First-principles data

[DFT-LDA] In2AlGaSSe3 (space group P3m1), uniaxially strained by +1.6% along [1-100]: calculated E_gap = 0.4 eV
[SCAN] indium aluminum gallium arsenide (In2Al2GaAs5) (space group C2): calculated E_gap = 1.1 eV
[DFT (PBE)] indium telluride (InTe), ultrathin sheet: calculated E_gap = 1.3 eV
[DFT (PBE)] lithium chloride (LiCl) (space group P6_3mc), pressurized to 2 GPa: calculated E_gap = 6.2 eV; vs experimental value: LiCl (Fm-3m) at ambient pressure: optical gap 8.6 eV (lowest absorption peak)
[DFT (PBE)] rutile SnO2 (space group P42/mnm), -1% biaxial strain in the (001) plane: calculated E_gap = 0.7 eV; vs experimental value: SnO2 (P42/mnm): band gap 3.5 eV (n-type electrode)
[GW (G0W0 from PBE)] lithium zinc phosphide (LiZnP) (space group F-43m), uniaxially strained by +1.5% along [110]: calculated E_gap = 1.7 eV; vs experimental value: unstrained LiZnP (F-43m): band gap 2.04 eV (optical measurement at room temperature)
[GW (G0W0 from PBE)] OsSnTe (space group Pmn21): calculated E_gap = 0.8 eV
[DFT-LDA] In2SbAs (space group P-4m2), +3% biaxial strain in the (001) plane: calculated E_gap = 0.0 eV; vs experimental value: InAs0.50Sb0.50 (alloy, zinc blende, F-43m): band gap 0.11 eV (film, 5 K, magneto-infrared transmission)
[DFT-LDA] Cu2O (space group Pn-3m), -1.2% biaxial strain in the (111) plane: calculated E_gap = 0.4 eV; vs experimental value: unstrained Cu2O (cuprite, Pn-3m): band gap 2.1 eV
[GW (G0W0 from LDA)] rhombohedral KNbO3, uniaxially strained by +2% along [11-20]: calculated E_gap = 3.5 eV
[DFT (PBEsol)] FeRhPtAl (space group Pmmm), at 4.5 GPa: calculated E_gap = 0.0 eV
[PBE0@PBE] ordered Ge0.5Si0.5O2 (space group C2), +0.8% (001) biaxial strain: calculated E_gap = 7.0 eV
[PBE0@PBE] strontium fluoride (SrF2) (space group Pnma), strained +2.4% in shear between [001] and [010]: calculated E_gap = 9.9 eV
[r2SCAN+D3(BJ)] Ga5PAs4 (space group R3m), +2% biaxial strain in the (0001) plane, other dimensions held: calculated E_gap = 0.5 eV; vs experimental value: GaP0.2As0.8 (alloy, F-43m): band gap 1.67 eV (polycrystal, 1e+17 carriers per cm³, 300 K, direct, electroreflectance)
[HSE06@PBE] InGa3B4O12 (space group R32), biaxially strained by -2.4% in the (0001) plane, cell otherwise fixed: calculated E_gap = 4.5 eV
[optB88-vdW] TaNbO5 (space group Pmn21), +1.6% biaxial strain in the (001) plane: calculated E_gap = 2.2 eV
[PBE+D3] BiPF10 (space group P-1): calculated E_gap = 1.9 eV
[DFT (r2SCAN)] Bi5SbSeTe8, ultrathin sheet: calculated E_gap = 1.0 eV
[hybrid DFT (HSE06)] PbGe4Se2Te3 (space group Cm): calculated E_gap = 0.5 eV
[DFT (PBE)] scandium gallium aluminum nitride (ScGa2Al3N6) (space group Cm): calculated E_gap = 3.1 eV
[DFT (PBE)] Zr3Nb3C2N4 (space group P4mm): calculated E_gap = 0.0 eV
[HSE06@PBE] cubic CsPbBr3 (space group Pm-3m): calculated E_gap = 2.4 eV
[HSE06@PBE] rock-salt PbTe, pressurized to 2 GPa: calculated E_gap = 0.9 eV; vs experimental value: PbTe (cubic, Fm-3m) at ambient pressure: band gap 0.31 eV (298 K)
[DFT (r2SCAN)] InB2N3 (space group P6_3/mmc): calculated E_gap = 0.0 eV
[DFT-LDA] Pd3Rh3SbBi5 (space group Cm): calculated E_gap = 0.0 eV
[HSE03] GaSbSeTe2, ultrathin sheet: calculated E_gap = 0.4 eV
[DFT (PBE)] barium calcium titanium oxide (BaCaTi2O6) (space group P4/mmm): calculated E_gap = 1.9 eV
[PBE+D3(BJ)] rock-salt KBr (space group Fm-3m), at 1 GPa: calculated E_gap = 4.6 eV; vs experimental value: KBr (Fm-3m) at ambient pressure: band gap 7.4 eV
[HSE06@PBE] Zn3SSeTe (space group P3m1), +0.75% biaxial strain in the (0001) plane: calculated E_gap = 1.1 eV
[HSEsol] GeSi2O6 (space group C222): calculated E_gap = 6.3 eV
[PBE+D4] ordered Mg0.25Zn0.75S (space group Pmn2_1): calculated E_gap = 2.4 eV; vs experimental value: Mg0.25Zn0.75S (alloy, P63mc): band gap 3.95 eV (film, 300 K, optical transmission)
[PBEsol+SOC] yttrium silicide (YSi2) (space group P6/mmm), +3% (0001) biaxial strain: calculated E_gap = 0.0 eV; vs experimental value: unstrained YSi2 (phase not stated): band gap 0 eV (metallic, no gap)